lithium silver fluoride LiAgF₂ in P6₃/mmc, No. 194; r2SCAN+D4; atomic volume: 11 Å³ per atom
ordered In₀.₄Ga₀.₄Al₀.₂N in R3m, No. 160; DFT-r2SCAN; atomic volume: 13 Å³ per atom
CdZnSe2 in Pmc21; DFT-r2SCAN; atomic volume: 26 Å³ per atom
hexagonal diamond Si in P6₃/mmc, No. 194, -2% biaxial strain in the (11-20) plane; DFT-r2SCAN; atomic volume: 20 Å³ per atom; vs measured: unstrained Si (Fd-3m): volume 20.02 Å³/atom (300 K, diffraction)
Ti2ZnN in P63/mmc, +2.4% uniaxial strain along [1-100]; AM05; atomic volume: 13 Å³ per atom
Zn5S2Se3 in Imm2, -2.4% uniaxial strain along [010]; DFT-r2SCAN; atomic volume: 21 Å³ per atom
V₃Ti₃C₄Si₂ in P3m1, No. 156; PET-OMAD-S (machine-learned potential); atomic volume: 11 Å³ per atom
monoclinic WO₃ in P2₁/c, No. 14; HISS+SOC; atomic volume: 14 Å³ per atom; vs measured: volume 13.24 Å³/atom (diffraction)
lead zinc sulfide Pb₄ZnS₅ in I-4m2, No. 119; r2SCAN+rVV10; atomic volume: 31 Å³ per atom
Ni2Au in I4/mmm; EAM (force field); atomic volume: 13 Å³ per atom
lutetium aluminum tin oxide Lu₂AlSn₃O₆ in C2/m, No. 12; DFT-HSE06; atomic volume: 15 Å³ per atom
intermetallic CdPtNiPb in F-43m, No. 216; DFT-HSE06; atomic volume: 17 Å³ per atom
silver aluminum sulfide AgAlS₂ in R-3m, No. 166; DFT-PBEsol; atomic volume: 19 Å³ per atom; vs measured: AgAlS2 (P3m1): volume 18.14 Å³/atom (diffraction)
lead magnesium bismuth hydride PbMgBiH in P4/nmm, No. 129; DFT-PBEsol; atomic volume: 22 Å³ per atom
CdAt2 in R-3m, at 1 GPa; PET-MAD-S 1.6+D3(BJ) (machine-learned potential); atomic volume: 36 Å³ per atom
intermetallic Nb₆Cr in C2/m, No. 12, -0.5% uniaxial strain along [100]; r2SCAN+rVV10; atomic volume: 17 Å³ per atom
intermetallic Pd₇Zn in Fm-3m, No. 225; HISS+SOC; atomic volume: 15 Å³ per atom
intermetallic Au₅Pb in R32, No. 155; DFT-r2SCAN; atomic volume: 19 Å³ per atom
intermetallic AgSn in P2₁/m, No. 11; DFT-HSE06; atomic volume: 22 Å³ per atom
RhCo2Al3 in P4/mmm; PET-OMat-S (machine-learned potential); atomic volume: 12 Å³ per atom
lanthanum scandium germanide LaScGe₂ in Amm2, No. 38; DFT-PBEsol; atomic volume: 23 Å³ per atom
intermetallic CaPdAg in Imma, No. 74; r2SCAN+rVV10+SOC; atomic volume: 20 Å³ per atom
YScAlN3 in P3m1, +2% uniaxial strain along [0001]; DFT-PBEsol; atomic volume: 11 Å³ per atom
intermetallic MoCuAl in Fmmm, No. 69; DFT-HSE06; atomic volume: 14 Å³ per atom